Calculated properties

ordered NiGe0.5Si0.5 [Pmn21], ε_[100] = +1%, uniaxial / DFT-PBE / N(E) within ~0.2 eV of EF 0.277 states/eV per atom / elastic strain energy 0.499 meV/atom / applied uniaxial stress (σ > 0 for tension) 1.189 GPa
ordered Hf0.5Ti0.5Si2 [Amm2], ε_[001] = -1%, uniaxial / DFT-PBEsol / distance from Ti to its farthest first-shell neighbor 2.759 Å / strain averaged over the two transverse directions 0.202 %
ordered PtSSe0.5Te0.5 [C2/m] / r2SCAN+D3(BJ) / N(E) within ~0.4 eV of EF 0.165 states/eV per atom
GaTe, atomically thin sheet / DFT-PBE / electron affinity χ 3.88 eV
perovskite KNiF3 / DFT (r2SCAN) / max. atomic spin moment ms 1.702 Bohr magnetons; vs observed: ordered moment = 2.2 μB (cubic, for Ni, 4.2 K)
CdZn6Se3Te4 [R3m], +1% biaxial strain in the (0001) plane / Stillinger-Weber (force field) / elastic strain energy 1.908 meV/atom / mean in-plane stress σ∥ (positive = tensile) 1.123 GPa
MgGeO2 [Cm] / rev-vdW-DF2 / D_calc 4.406 g/cm3 / mean nearest-neighbour distance 1.960 Å / unit cell dimension a 4.515 Å / lattice parameter b 4.346 Å / unit-cell edge length c 9.941 Å / conventional-cell β 94.90 deg
Ru, biaxial ε∥ = +2.25%, (10-10) plane / DFT (r2SCAN) / atomic volume 14.0 Å³/atom; vs observed: unstrained Ru (P63/mmc): volume = 13.55 Å³/atom (diffraction)
NaAlTe2 [P3m1] / DFT (LDA) (remark: doubtful: it includes the strain energy of another functional's geometry) / formation energy -0.44 eV per atom
cubic NaTaO3 [Pm-3m], ε_[001] = +3%, uniaxial / DFT (r2SCAN) / frequency of the lowest Γ-point optical mode (negative values denote imaginary frequencies) -203.7 cm^-1
Ti2AlN [P63/mmc] / DFT-PBEsol / atomic volume 12.9 Å³/atom
TiAgGa2 [P4/mmm] / DFT-PBEsol / formation energy -0.33 eV per atom
HgZn2SeTe2 [P3m1] / DFT-PBEsol / elastic tensor component C44 17.40 GPa / Poisson's ratio (Voigt–Reuss–Hill average) 0.325 / polycrystalline longitudinal elastic wave velocity vl 3.434 km s⁻¹ / isotropic aggregate VS 1.748 km s⁻¹ / Debye characteristic temperature from elastic data 191.8 K
AlBP2 [C2/m] / rev-vdW-DF2 / atomic volume 15.8 Å³/atom
Cu3Ti-type Cu3Sn / LDA (VWN) / calculated VBM–CBM gap 0.00 eV; vs observed: Cu3Sn (Cmcm): band gap = 0 eV (metallic, no gap)
W2MoSi6 [C222], biaxial ε∥ = +1.6%, (100) plane / DFT-PBEsol / elastic strain energy 10.68 meV/atom / mean in-plane stress σ∥ (positive = tensile) 7.881 GPa
V3Se4S2, atomically thin sheet / DFT-PBEsol / N(E) within ~0.2 eV of EF 0.612 states/eV per atom / spin polarization P close to the Fermi level -6.60 % / max. atomic spin moment ms 0.385 Bohr magnetons
ordered CdMnSe0.5Te1.5 [Cm], +4.5% biaxial strain in (001), no Poisson relaxation / SevenNet-0+D3(BJ) (machine-learned potential) / elastic strain energy 32.60 meV/atom / mean in-plane stress σ∥ (positive = tensile) 3.432 GPa
Pb2TiTaO6 [P4/mmm], ε_[110] = +1.6%, uniaxial / DFT-PBEsol (remark: doubtful) / max. atomic spin moment ms 0.000 Bohr magnetons
Li2BiAsF12 [P-1], +1.6% biaxial strain in the (001) plane / DFT-PBE / atomic volume 14.6 Å³/atom
WMo [P2/m], +2% biaxial strain in the (001) plane / DFT (LDA) / calculated VBM–CBM gap 0.00 eV
BaVO2S [Pmm2], collinear AFM, moments changing sign from one (100) plane to the next / DFT-PBEsol / N(E) within ~0.4 eV of EF 0.453 states/eV per atom / max. atomic spin moment ms 0.587 Bohr magnetons / energy difference E − EFM (reference initialized as FM) 35.81 meV per V atom
AlBN2 [Pmmn] / rev-vdW-DF2 / calculated VBM–CBM gap 3.39 eV
CaAl2ZrO6 [P4/mmm] / DFT-PBE / atomic volume 10.1 Å³/atom